DFT results

With DFT-LDA, we obtain for AlN a volume of 10.1 Å³/atom. When it is measured, the volume is 10.43 Å³/atom (diffraction). Calculations on hexagonal diamond Si (P63/mmc) with Tersoff (force field) yield a volume of 20.0 Å³/atom. Measurements on Si (Fd-3m) find a volume of 20.02 Å³/atom (diffraction). Calculations on B19 TiPt (Pmma) with PET-OMAD-S (machine-learned potential) yield a volume of 15.1 Å³/atom. Experimentally, TiPt (Pm-3m) has a volume of 16.26 Å³/atom (diffraction). Calculations on Zn4CdTe5 (No. 8) with GGA-PBEsol yield a volume of 29.1 Å³/atom. With DFT-LDA, we obtain for VCu3Se2S2 (No. 35) a volume of 19.1 Å³/atom. Calculations on WSi2 (No. 69) with PET-OMAD-S (machine-learned potential) yield a volume of 13.4 Å³/atom. Measurements on WSi2 (I4/mmm) find a volume of 13.48 Å³/atom (diffraction). Calculations on Si7C (No. 156) with MACE-MPA-0 (machine-learned potential) yield a volume of 18.0 Å³/atom. With GGA-PBEsol, we obtain for Ga2RhRu (No. 225) a volume of 13.3 Å³/atom. Calculations on C (No. 69) with r2SCAN+rVV10 yield a volume of 8.8 Å³/atom. As measured, it has a volume of 8.74 Å³/atom (diffraction). With GGA-PBE, we obtain for SiSe2 (No. 43) a volume of 27.5 Å³/atom. In the lab, SiSe2 (Ibam) shows a volume of 28.25 Å³/atom (diffraction). Calculations on ilmenite-type LiNbO3 (R-3) with MACE-MPA-0+D3(BJ) (machine-learned potential) yield a volume of 11.3 Å³/atom. Experimentally, it has a volume of 11.26 Å³/atom (diffraction). With GGA-PBE, we obtain for rock-salt SrS (Fm-3m) a volume of 27.8 Å³/atom. In the lab, it shows a volume of 27.14 Å³/atom (diffraction). Calculations on rock-salt HfN with GGA-PBEsol yield a volume of 11.3 Å³/atom. In the lab, it shows a volume of 11.53 Å³/atom (diffraction). Calculations on Ag4I3Br (No. 221) with GFN1-xTB (tight binding) yield a volume of 28.0 Å³/atom. Calculations on Al2Cu (P-3m1) with EAM (force field) (remark: doubtful: it relaxed to a cell whose proportions differ from the given one's by over 8%) yield a volume of 13.8 Å³/atom. In experiments on Al2Cu (I4/mcm), the volume is 14.96 Å³/atom (diffraction). Calculations on TaAgO3 (No. 167) with MACE-MPA-0 (machine-learned potential) yield a volume of 12.5 Å³/atom. In the lab, TaAgO3 (R3c) shows a volume of 12.10 Å³/atom (diffraction). Calculations on Y2Sc2In2GaN7 (Imm2) with PET-OMat-S (machine-learned potential) yield a volume of 12.7 Å³/atom. Calculations on monoclinic GaAlO3 with GGA-PBE yield a volume of 10.4 Å³/atom. With PET-OMat-S (machine-learned potential), we obtain for NaLiMnTa3O8 (R3m) a volume of 12.5 Å³/atom. With GGA-PBEsol, we obtain for Li4H8O4Br3Cl (No. 6) a volume of 11.9 Å³/atom. Calculations on WPdO4 (No. 65) with rev-vdW-DF2 yield a volume of 12.7 Å³/atom. Calculations on ZnMgO2 (No. 187) with GGA-PBE yield a volume of 11.6 Å³/atom. Calculations on Al2Ga3P3As2 (No. 160) with DFT-LDA yield a volume of 20.7 Å³/atom. With GGA-PBEsol, we obtain for Sn6AuPtGe2 (No. 1) a volume of 22.6 Å³/atom. With AM05, we obtain for CdTe a volume of 34.7 Å³/atom. When CdTe (F-43m) is measured, the volume is 34.01 Å³/atom (diffraction). Calculations on PbGeSi (No. 8) with MACE-MPA-0 (machine-learned potential) yield a volume of 27.6 Å³/atom. Calculations on parascandolaite (MgKF3) with GGA-PBEsol yield a volume of 12.7 Å³/atom. Measurements on it find a volume of 12.70 Å³/atom (diffraction). Calculations on In4As3P (No. 215) with GFN1-xTB (tight binding) yield a volume of 27.7 Å³/atom. With PBE+D3(BJ), we obtain for CuNa3K2Sb2 (No. 160) a volume of 28.3 Å³/atom. With GGA-PBE, we obtain for trigonal Te a volume of 34.7 Å³/atom. Measurements on it find a volume of 34.00 Å³/atom (diffraction). Calculations on Al2SeS (No. 160) with PBE+D3(BJ) yield a volume of 22.9 Å³/atom. Calculations on cubic perovskite NiCaH3 with GGA-PBEsol yield a volume of 8.4 Å³/atom. In experiments on it, the volume is 8.96 Å³/atom (diffraction).